Calculated properties

formula, symmetry, case, theory, calculated bandgap energy [eV], experiment
Ca₄Cl₅F₃, P-43m, -, AM05, 5.23, -
alpha-cristobalite SiO2, P41212, -, HSE06@PBE, 7.57, "SiO2 (amorphous, fused silica): band gap 9.0 eV (298 K)"
Li₂TaNbO₆, R3, -, LDA, 3.45, -
chalcopyrite copper gallium diselenide(1 1 0), -, film thickness 4.0 Å, PBEsol, 1.92, bulk CuGaSe2 (I-42d): band gap 1.6 eV
WMo₂(0 0 1), Fmmm, film thickness 20.0 Å, optB86b-vdW, 0.00, -
SrCdSbF, P4/nmm, -, PBE+D3(BJ), 0.75, -
PtPdSi₂(0 1 0), Pmc2₁, film thickness 12.2 Å, PBE, 0.00, -
Ba₂LaNbO₆, C2/m, -, WC, 3.05, -
GaAl2N3, P-3m1, -, GLLB-SC, 5.02, "GaAl2N3 (alloy, P63mc): band gap 4.87 eV (film, optical transmittance and reflectance)"
Al₃InN₄, C2/m, -, revTPSS, 3.08, -
Ru₂Cu₃Al₅(1 1 0), C2/m, film thickness 15.9 Å, PBEsol, 0.00, -
WMoO₆, Amm2, -, HSE06@PBE, 1.81, -